Simulation summary

Compound; Space group; System; Functional; Remark; Result; experiment
BaFeCoP2; #22; -; SevenNet-l3i5 (machine-learned potential); -; "Hill shear modulus 45.21 GPa; Hill Young's modulus E_H 115.8 GPa; ω_max(Γ) of the simulation cell 406.3 1/cm; E − E(I-4m2 ordering) -9.547 meV/atom; ν_H 0.281; longitudinal wave speed c_L in a polycrystal 5.061 km/s"; -
LiNi5; R32; no spin; TM; -; density of states within about 0.4 eV of the Fermi energy 1.929 states/eV per atom; -
LuB2C2; #127; -; PET-MAD-S 1.6 (machine-learned potential); -; atomic volume 9.8 A^3/atom; volume 9.76 Å³/atom (diffraction)
In2Al4As5Bi; P3m1; -0.75% biaxial strain in the (0001) plane; AM05; -; "E_strained − E_unstrained 1.205 meV/atom; mean biaxial stress (tension positive) -0.978 GPa"; -
Pb2ZnS3; #139; -; PBEsol; -; atomic volume 23.2 A^3/atom; -
ordered LiAl0.5Ga0.5S0.5Se1.5; #1; -; MACE-MPA-0 (machine-learned potential); -; frequency of the lowest Γ-point optical mode (negative values denote imaginary frequencies) 77.40 1/cm; -
Ti2Pt3Ni3; Pmmm; -; PBEsol; doubtful: the average over energy may be far from the value at the Fermi level itself, and can even change the other way; density of states within about 0.2 eV of the Fermi energy 0.335 states/eV per atom; -
CaGd3Se4; #65; -; HSE06; not the ground state; "density of states within about 0.2 eV of the Fermi energy 0.343 states/eV per atom; electron spin polarization in an energy window around E_F 4.77 %; largest local magnetic moment (spin contribution) 7.160 μB"; -
Hf2ScN; #194; under biaxial strain of +1.5% in the (10-10) plane; r2SCAN; -; "lattice constant c 15.89 Å; D_calc 9.603 g/cm3; average distance from each atom to its closest neighbor 2.486 Å; shortest Hf nearest-neighbour distance 2.244 Å; maximum distance from Hf to its first-shell neighbors 2.273 Å; ε_zz (z normal to the (10-10) plane) -0.804 %"; -
CuGaTe2; #6; under biaxial strain of -1.6% in the (001) plane; r²SCAN+D3(BJ); -; "maximum distance from Ga to its first-shell neighbors 2.703 Å; ε_zz (z normal to the (001) plane) 1.707 %"; -
Si2H2Cl4; #14; -; LDA; -; effective mass of electrons 1.21 m0; -
Yb4Sb2O; I4/mmm; -; TASK; 4f levels left out; calculated band gap 1.45 eV; -
PbMn2Cl6; #162; -; LDA; -; total magnetic moment per atom 1.11 μ_B/atom; -
Hf6VCrMn8; #139; -; PET-OMat-S (machine-learned potential); without LO-TO splitting; highest Γ-point phonon frequency 262 1/cm; -
CaRhO3; #63; -; HSE06; -; total magnetic moment per atom 0.20 μ_B/atom; -
TiMo2TaSi4; #25; under biaxial strain of -1.2% in the (100) plane; PBEsol; doubtful; "density of states within about 0.2 eV of the Fermi energy 0.427 states/eV per atom; E_strained − E_unstrained 3.838 meV/atom"; -
Ru5RhAl6; #65; -; PET-OMat-S (machine-learned potential); without LO-TO splitting; highest Γ-point phonon frequency 332 1/cm; -
Ta3In2Te6; #155; lattice fixed to that of Ta3In2Se6; HSE06; doubtful: a control may not isolate what it is meant to, or may not be quite as described; density of states within about 0.4 eV of the Fermi energy 0.325 states/eV per atom; -
NiAs-type TiTe; #194; external pressure of 1.5 GPa; optB86b-vdW; -; atomic volume 20.6 A^3/atom; TiTe (P63/mmc) at ambient pressure: volume 20.34 Å³/atom (diffraction)
AgCd2GaO4; #39; -; HSE06; -; calculated band gap 0.61 eV; -
RuCrSb2; Pmc21; spins up-up-down-down; PBEsol; -; average distance from each atom to its closest neighbor 2.603 Å; -
Co3PdPt2; #38; alternating spin-up and spin-down (010) planes; HSE06; -; "density of states within about 0.4 eV of the Fermi energy 0.380 states/eV per atom; largest local magnetic moment (spin contribution) 2.437 μB"; -
NbCo3NiAg; #9; -; PBEsol; -; "D_calc 9.904 g/cm3; average distance from each atom to its closest neighbor 2.467 Å; a 8.114 Å; unit cell dimension b 4.716 Å; lattice constant c 8.130 Å; conventional-cell β 109.9 degrees"; -
C12H11Cl3CoN6; P-1; at 1 GPa; r²SCAN+D3(BJ); -; frequency of the lowest Γ-point optical mode (negative values denote imaginary frequencies) 18.50 1/cm; -
LaAu2ZnGe; #129; -; PBEsol; -; formation energy -0.62 eV atom⁻¹; -
ordered CuCNTe0.5Se0.5; #156; -; PBEsol+D3(BJ); -; effective mass of electrons 0.41 m0; -
WNi4Al3; #139; under uniaxial strain of -1% in the [001] direction; PBEsol; -; "density of states within about 0.2 eV of the Fermi energy 0.503 states/eV per atom; E_strained − E_unstrained 0.431 meV/atom; σ (uniaxial, tension positive) -1.391 GPa"; -
PdCo2Pt5Ni2; P2/m; -2% uniaxial strain along [100]; vdW-DF2; -; total magnetic moment per atom 0.66 μ_B/atom; -
Nb2TiMo; #123; under uniaxial strain of +1% in the [001] direction; TPSS; -; "density of states within about 0.2 eV of the Fermi energy 1.331 states/eV per atom; average Fermi velocity 3.855 10⁵ m/s"; -
La2Pd4In3Si; P-4m2; -; r²SCAN+SOC; -; formation energy -0.74 eV atom⁻¹; -
MgNbFeAl; F-43m; -; r2SCAN; -; effective mass of electrons 0.35 m0; -
ordered MoOI0.5Cl3.5; #1; external pressure of 2 GPa; r²SCAN+rVV10; -; "a 6.057 Å; unit cell dimension b 6.241 Å; lattice constant c 7.820 Å; D_calc 3.776 g/cm3; average distance from each atom to its closest neighbor 2.128 Å; shortest Cl nearest-neighbour distance 2.285 Å"; -